formula & symmetry & experiment & theory & remark & mean atomic volume [Å³/atom] \\
\hline
half-Heusler ErAuSn & - & volume 24.02 Å³/atom (diffraction) & r²SCAN & - & 24.8 \\
orthorhombic YURh$_{4}$B$_{4}$C$_{2}$ & Cmmm & - & GGA-PBEsol & - & 11.9 \\
rhombohedral Ba$_{8}$Ir$_{4}$AlGa$_{3}$ & R3m & - & GGA-PBEsol & - & 35.4 \\
monoclinic K$_{2}$Cd$_{2}$F$_{2}$BrCl$_{3}$ & Pm & - & SevenNet-0+D3(BJ) (machine-learned potential) & - & 26.8 \\
monoclinic Sn$_{3}$S$_{4}$Se$_{2}$ & C2/m & - & r²SCAN+D3(BJ) & - & 24.2 \\
Ti4Ru2NiPtBi4 & I-4 & - & r²SCAN & - & 20.0 \\
triclinic In$_{3}$AlN$_{2}$AsP & P1 & - & PET-OMat-S (machine-learned potential) & - & 22.1 \\
monoclinic NbSeS & Cm & - & rVV10 & - & 21.3 \\
monoclinic Cu$_{2}$AgNi$_{3}$O$_{6}$ & C2/m & - & r²SCAN & - & 10.6 \\
monoclinic silicon monosulfide (SiS) & C2/m & - & r²SCAN+rVV10 & - & 23.8 \\
monoclinic aluminum niobate (AlNbO$_{4}$) & C2/c & - & GGA-PBEsol & - & 9.4 \\
tetragonal ZrAuCu & I4mm & - & r²SCAN & - & 17.1 \\
GdYSc2O6 & Pmn21 & - & GGA-PBEsol & - & 12.2 \\
monoclinic Mg$_{2}$HfO$_{4}$ & C2/m & - & WC & - & 12.9 \\
Sc4PdNi3 & R-3m & - & GGA-PBEsol & - & 15.8 \\
tetragonal potassium manganese chloride (KMnCl$_{3}$) & P4/mbm & - & PET-OMat-S (machine-learned potential) & not the ground state & 25.4 \\
tetragonal CoPt$_{2}$Ni & I4/mmm & - & EAM (force field) & - & 12.8 \\
hexagonal Zr$_{6}$FeAs$_{2}$ & P-62m & - & PET-OMat-S (machine-learned potential) & - & 19.4 \\
BeZn4Te5 & I-4 & - & HSE & - & 27.5 \\
triclinic ordered Hf$_{0.25}$Zr$_{0.75}$Se$_{2}$ & P1 & - & PET-OMAD-S (machine-learned potential) & - & 22.4 \\
tetragonal AgHg$_{2}$AlSe$_{4}$ & I-42m & - & GGA-PBEsol & - & 26.4 \\
monoclinic Fe$_{3}$Co$_{3}$NiPt & C2/m & - & EAM (force field) & - & 11.5 \\
orthorhombic TiTaCo$_{4}$Ni$_{2}$ & Pmm2 & - & EAM (force field) & - & 12.3 \\
orthorhombic Cs$_{4}$CuAgNb$_{2}$S$_{8}$ & F222 & - & PET-OMat-S (machine-learned potential) & - & 33.3 \\